Computed values

GGA-PBE gives trigonal dititanium carbide (R-3m) (-1.5% equibiaxial strain in (10-10)) a density of states within about 0.2 eV of the Fermi level of 0.588 states/eV per atom, a mean Fermi velocity of 3.026 10⁵ m/s, an energy relative to the unstrained cell of 5.226 meV/atom and a mean in-plane stress, positive in tension of -4.470 GPa. LDA predicts that NaLiPd6 (C2/m) (+2% equibiaxial strain in (001)) has a density of states within about 0.2 eV of the Fermi level of 1.123 states/eV per atom. GGA-PBE gives Pt3NiTi2Si2 (Pm) a density of states within about 0.2 eV of the Fermi level of 0.677 states/eV per atom. r²SCAN predicts that ThRu2 (Fd-3m) has a density of states within about 0.2 eV of the Fermi level of 1.185 states/eV per atom, a shear modulus (Hill average) of 8.76 GPa, a Young's modulus (Hill average) of 25.85 GPa, an elastic constant C11 of 189.5 GPa, an elastic constant C12 of 179.2 GPa and an elastic constant C44 of 12.49 GPa. AM05 predicts that manganese diboride (MnB2) (P6/mmm) (-2.4% equibiaxial strain in (11-20)) (remark: not the ground state) has a density of states within about 0.2 eV of the Fermi level of 0.331 states/eV per atom, a mean Fermi velocity of 4.763 10⁵ m/s, a spin polarisation near the Fermi level of -4.45 % and a largest spin moment on one atom of 1.617 μB. When unstrained MnB2 (P6/mmm) is measured, the ordered moment is 2.6 μB (powder, for Mn, neutron diffraction). GGA-PBE gives SbFeNi2O6 (R3) (-1% equibiaxial strain in (0001)) (remark: doubtful) a density of states within about 0.2 eV of the Fermi level of 0.249 states/eV per atom and a spin polarisation near the Fermi level of -99.07 %. GGA-PBEsol predicts that Mn2Fe2PdNi3 (P4mm) (+1.5% strain along the [001] axis, no transverse cell relaxation) has a density of states within about 0.2 eV of the Fermi level of 0.776 states/eV per atom, a spin polarisation near the Fermi level of -42.20 %, a largest spin moment on one atom of 3.464 μB, an energy relative to the unstrained cell of 1.972 meV/atom and a uniaxial stress, positive in tension of 3.685 GPa. LDA predicts that TiWNiCu (P4mm) has a density of states within about 0.2 eV of the Fermi level of 0.746 states/eV per atom and a mean Fermi velocity of 2.605 10⁵ m/s. MS2 gives Sr2NbAuO6 (Fm-3m) a density of states within about 0.2 eV of the Fermi level of 0.261 states/eV per atom. GGA-PBE gives Cd2STe (R-3m) a density of states within about 0.2 eV of the Fermi level of 0.244 states/eV per atom and a mean Fermi velocity of 5.344 10⁵ m/s. GGA-PBEsol gives Hf2Zr2AuCu (C2/m) (-4.5% equibiaxial strain in (010)) a density of states within about 0.2 eV of the Fermi level of 0.632 states/eV per atom, an energy relative to the unstrained cell of 49.61 meV/atom and a mean in-plane stress, positive in tension of -9.011 GPa. TPSS gives W7Mo (Pm-3) a density of states within about 0.2 eV of the Fermi level of 0.320 states/eV per atom. r²SCAN gives IrMoNi2Si4 (Pm) a density of states within about 0.2 eV of the Fermi level of 0.272 states/eV per atom. WC gives RhPtCu6 (P-6m2) a density of states within about 0.2 eV of the Fermi level of 0.603 states/eV per atom. r²SCAN gives BaPd2Sb2 (P4/mmm) (-1% biaxial strain in the (001) plane) a density of states within about 0.2 eV of the Fermi level of 0.416 states/eV per atom, an energy relative to the unstrained cell of 1.829 meV/atom and a mean in-plane stress, positive in tension of -1.111 GPa. PW91 gives BiTaS2 (R-3m) a density of states within about 0.2 eV of the Fermi level of 0.646 states/eV per atom and a mean Fermi velocity of 4.284 10⁵ m/s. GGA-PBEsol gives Ti2Ga (P63/mmc) (uniaxially strained by +2% along [11-20]) a density of states within about 0.2 eV of the Fermi level of 1.171 states/eV per atom, an energy relative to the unstrained cell of 3.719 meV/atom and a uniaxial stress, positive in tension of 3.736 GPa. r²SCAN gives dicalcium germanide (Ca2Ge) (P63/mmc) a density of states within about 0.2 eV of the Fermi level of 0.062 states/eV per atom. GGA-PBEsol gives titanium mononitride (TiN) (lattice parameters set to ScN values) a density of states within about 0.2 eV of the Fermi level of 0.524 states/eV per atom, a mean Fermi velocity of 5.988 10⁵ m/s, a shear modulus (Hill average) of 113.5 GPa, a Young's modulus (Hill average) of 261.9 GPa, an elastic constant C11 of 238.4 GPa and an elastic constant C12 of 69.70 GPa. In the lab, unstrained TiN (Fm-3m) shows a shear modulus of 173 GPa (Brillouin scattering) and a Young's modulus of 450 GPa (298 K). In the lab, unstrained TiN (cubic, Fm-3m) shows a C11 of 625 GPa and a C12 of 171 GPa. r2SCAN+rVV10 predicts that epsilon-tantalum mononitride (P-62m) (+1.5% equibiaxial strain in (10-10)) has a density of states within about 0.2 eV of the Fermi level of 0.090 states/eV per atom. LDA predicts that HfZrAlN3 (P3m1) has a density of states within about 0.2 eV of the Fermi level of 0.154 states/eV per atom. PBE+D3(BJ) gives HfSnSe4 (P2/m) a density of states within about 0.2 eV of the Fermi level of 0.225 states/eV per atom. PBEsol+SOC predicts that B1 niobium(IV) carbide has a density of states within about 0.2 eV of the Fermi level of 0.368 states/eV per atom and a mean Fermi velocity of 8.077 10⁵ m/s. r²SCAN predicts that Fe2NiZn (P4/mmm) has a density of states within about 0.2 eV of the Fermi level of 0.438 states/eV per atom, a mean Fermi velocity of 5.189 10⁵ m/s, a spin polarisation near the Fermi level of -40.88 % and a largest spin moment on one atom of 2.775 μB.